DFT results

We ran DFT (PBEsol) on KNi4Be2As2 (P4/mmm) and found that its computed E_g is 0.00 eV.

When rhombohedral Ba2Pt3Zn14 (R-3m, No. 166) is calculated with DFT (r2SCAN), the formation enthalpy is -0.36 eV per atom.

When Zr2Ir7Te (I4/mmm) is calculated with DFT (PBE), the formation enthalpy is -0.61 eV per atom.

We ran DFT (r2SCAN) on orthorhombic SrCaPb2O6 (Pmn21, No. 31) and found that its electronic contribution to the dielectric constant from r2SCAN is 5.58.

When trigonal Na2GeTeO6 (P-31c, No. 163) is calculated with DFT (PBE), the volumetric mass density is 4.51 g cm⁻³, the decomposition energy ΔE_d (compound minus competing phases) is -38 meV/atom and the cohesive energy E_c is 4.21 eV per atom.

We ran DFT (PBE) on orthorhombic LuRuB2 (Pnma, No. 62) and found that its computed E_g is 0.00 eV. Measurements on LuRuB2 (Pnma) find a band gap of 0 eV (a metal, no gap).

When orthorhombic MgIn2TiO6 (Pmmn, No. 59) is calculated with r²SCAN+U, the computed lowest direct bandgap is 3.32 eV.

When orthorhombic Eu(OH)2·H2O (Pmc21, No. 26) is calculated with DFT (PBE), the maximum atomic magnetic moment μ_max is 6.73 μ_B, the magnetisation μ_0M is 1.05 T, the abs(P(E_F)) is 91 % and the FM stabilisation energy against the most favourable competing order is 1 meV per magnetic atom.

When orthorhombic MoReRuB (Amm2, No. 38) is calculated with DFT (r2SCAN), the net magnetization is 0.00 Bohr magnetons per atom.

When triclinic K6Mn7Sb3O18 (P1, No. 1) is calculated with r²SCAN+U, the formation enthalpy is -1.88 eV per atom.

We ran DFT (r2SCAN) on rhombohedral Cd2Os(CN)6 (cadmium hexacyanoosmate(II)) (R-3, No. 148) and found that its formation enthalpy is 0.20 eV per atom.

We ran DFT (r2SCAN) on trigonal MnFe2O6 (P312, No. 149) and found that its V/N is 9.3 Å³/atom.

When cubic Sr2BeH6 (Fm-3m, No. 225) is calculated with r²SCANh, the formation enthalpy is -0.50 eV per atom.

When CsHg2I5 (P321) is calculated with r²SCAN+rVV10, the V/N is 42.7 Å³/atom.

We ran DFT (r2SCAN) on orthorhombic RbPaF6 (Cmme, No. 67) and found that its computed lowest direct bandgap is 4.68 eV.

We ran r²SCAN+rVV10 on monoclinic Ra3Ba5Pb4 (Pm, No. 6) and found that its computed V(dE_g/dV) is -0.58 eV, its bandgap shift per unit pressure is 30.5 meV per GPa and its computed volume deformation potential of the minimum direct band gap is -0.58 eV.